Simulation summary

Task: estimate the PET-OMAD-S (machine-learned potential) result for In2S (Pn-3m).
Answer: volume 37 Å3/atom

Task: estimate the PBE result for tetragonal Ba-Mg compound BaMg4 (#139).
Answer: formation energy per atom 0.0 eV per atom

Task: estimate the PET-MAD-S 1.6 (machine-learned potential) result for rhombohedral La-Ag-Sn-Ga compound La2Ag4SnGa (#166).
Answer: lowest optical phonon frequency at Γ (imaginary shown as negative) 28.94 cm⁻¹

Task: estimate the PBE result for hexagonal W3VS4Se4 (#187).
Answer: density of states within about 0.4 eV of the Fermi energy 0.218 states/eV per atom, spin polarization near the Fermi level -22.88 % and largest local magnetic moment (spin contribution) 0.546 μB

Task: estimate the MACE-MPA-0 (machine-learned potential) result for monoclinic Ag-Co-Sn compound AgCo5Sn2 (#6).
Answer: volume 14 Å3/atom

Q: What does LDA give for BaSrZr2O6 (P4/mmm) (at 12 GPa) (remark: doubtful)?
A: The hole effective mass (harmonic mean over directions) is 1.121 m0.

Q: What does rigid-ion Morse (force field) give for cubic barium zirconate (#221) (under 3 GPa) (remark: without LO-TO splitting)?
A: The highest optical phonon frequency at Γ is 847 cm⁻¹.
In experiments on BaZrO3 (cubic perovskite, Pm-3m) at ambient pressure, the highest zone-centre phonon is 520 cm⁻¹ (ceramic, IR spectroscopy).

Q: What does LDA give for MgGeSb2 (R3m) (on the lattice of MgSnSb2)?
A: The density of states within about 0.2 eV of the Fermi energy is 0.394 states/eV per atom and the Fermi velocity averaged over the Fermi surface is 3.535 10⁵ m/s.

Q: What does PBE+D3(BJ) give for trigonal Pt3SSe5 (#156) (under biaxial strain of +3% in the (0001) plane)?
A: The lattice strain perpendicular to the (0001) planes is -3.918 %.

Q: What does r2SCAN+rVV10 give for tetradymite-type Sb2SeTe2 (under biaxial strain of +2% in the (0001) plane)?
A: The strain energy is 6.089 meV per atom and the mean in-plane stress (negative in compression) is 1.557 GPa.

Q: What does HSE06@PBE give for a two-dimensional crystal of HfTe2I2?
A: The IP is 5.6 eV.

Q: What does rev-vdW-DF2 give for monoclinic Ta2I2F11 (#5)?
A: The volume is 18 Å3/atom.

Q: What does PBEsol give for monoclinic Rb2GeSe3 (#12) (uniaxial strain ∥ [001]: -2.4%)?
A: The volume is 33 Å3/atom.
In experiments on unstrained Rb2GeSe3 (C2/m), the volume is 33.99 Å³/atom (diffraction).

Task: estimate the HSE06@PBE result for cubic magnesium zinc aluminum oxide MgZnAl4O8 (#216).
Answer: computed minimum direct band gap 6.139 eV

Q: What does r2SCAN+rVV10 give for monoclinic tantalum molybdenum selenide TaMoSe4 (#8)?
A: The computed bandgap is 0.0 eV.

Q: What does PBE give for orthorhombic lutetium gallium yttrium nitride LuGaYN3 (#44)?
A: The density is 8.095 g cm⁻³, the nearest-neighbor distance averaged over all atoms is 2.268 angstrom, the lattice constant a is 3.297 angstrom, the unit-cell edge length b is 4.791 angstrom, the c is 9.756 angstrom and the average of the 6 shortest interatomic distances from the Y site is 2.382 angstrom.

Task: estimate the PBE result for triclinic magnesium cadmium zinc oxide MgCdZn2O4 (#1) (remark: doubtful: it relaxed to a cell whose proportions differ from the given one's by over 8%).
Answer: me* 0.19 m0

Task: estimate the PBEsol result for tetragonal copper indium gallium selenide Cu2InGaSe4 (#82) (uniaxial strain ∥ [001]: +3%).
Answer: lattice constant a 5.609 angstrom, c 11.72 angstrom, density 5.653 g cm⁻³, nearest-neighbor distance averaged over all atoms 2.434 angstrom, shortest bond length from In to its first coordination sphere 2.611 angstrom and d_max from In to its first coordination shell 2.611 angstrom

Task: estimate the PBE result for tetragonal barium strontium molybdenum oxide BaSrMo2O6 (#123) (under biaxial strain of -3.6% in the (001) plane).
Answer: computed bandgap 0.0 eV

Q: What does PET-OMat-S (machine-learned potential) give for monoclinic zinc indium gallium telluride ZnInGaTe4 (#5) ((001)-plane biaxial strain: +3%, cell clamped out of plane)?
A: The strain energy is 11.75 meV per atom and the mean in-plane stress (negative in compression) is 1.725 GPa.

Task: estimate the PBE result for monoclinic lanthanum yttrium ruthenium antimonide LaYRu4Sb4 (#12) (uniaxial strain ∥ [001]: -0.75%).
Answer: lattice constant a 11.93 angstrom, unit-cell edge length b 4.453 angstrom, c 8.801 angstrom, density 8.549 g cm⁻³, nearest-neighbor distance averaged over all atoms 2.744 angstrom and shortest bond length from Ru to its first coordination sphere 2.563 angstrom

Q: What does revPBE give for orthorhombic Ta-Nb compound TaNb2 (#69) ((001)-plane biaxial strain: -2.4%, cell clamped out of plane)?
A: The density of states within about 0.2 eV of the Fermi energy is 1.400 states/eV per atom and the Fermi velocity averaged over the Fermi surface is 4.781 10⁵ m/s.

Task: estimate the PBEsol result for luzonite-type In3GaAs4 (#215) (under biaxial strain of -1.5% in the (001) plane).
Answer: density 5.610 g cm⁻³, nearest-neighbor distance averaged over all atoms 2.528 angstrom, shortest bond length from Ga to its first coordination sphere 2.474 angstrom, d_max from Ga to its first coordination shell 2.474 angstrom and lattice strain perpendicular to the (001) planes 1.638 %

Q: What does PBE give for orthorhombic titanium lead tantalum oxide TiPb2TaO6 (#25) (lattice parameters set to AlPb2TaO6 values)?
A: The density of states within about 0.2 eV of the Fermi energy is 0.284 states/eV per atom.

Q: What does SevenNet-l3i5 (machine-learned potential) give for K2NbBiO6 (Fm-3m)?
A: The bulk modulus B0 is 126 GPa.

Task: estimate the PBEsol result for rhombohedral Zr3GeO8 (#166).
Answer: hole effective mass (harmonic mean over directions) 1.063 m0

Task: estimate the r²SCAN result for monoclinic VNbAs2Cl2 (#10) ((010)-plane biaxial strain: +3%, cell clamped out of plane).
Answer: largest local magnetic moment (spin contribution) 1.980 μB

Task: estimate the GW (G0W0@PBE) result for MgZnSn2O6 (R3).
Answer: computed minimum direct band gap 4.007 eV

Q: What does PBEsol give for trigonal magnesium cadmium zinc selenide Mg2CdZnSe4 (#156)?
A: The me* is 0.12 m0.

Q: What does PBE0@PBE give for cubic calcium hafnium tin oxide Ca2HfSnO6 (#225)?
A: The computed minimum direct band gap is 5.881 eV.

Task: estimate the r²SCAN result for TiNiGe2 (Pmn21) (-0.75% biaxial strain in the (001) plane).
Answer: computed bandgap 0.0 eV

Task: estimate the SevenNet-l3i5 (machine-learned potential) result for tetragonal indium(I) selenide (#139) (lattice parameters set to Ag2Se values).
Answer: lowest optical phonon frequency at Γ (imaginary shown as negative) 117.9 cm⁻¹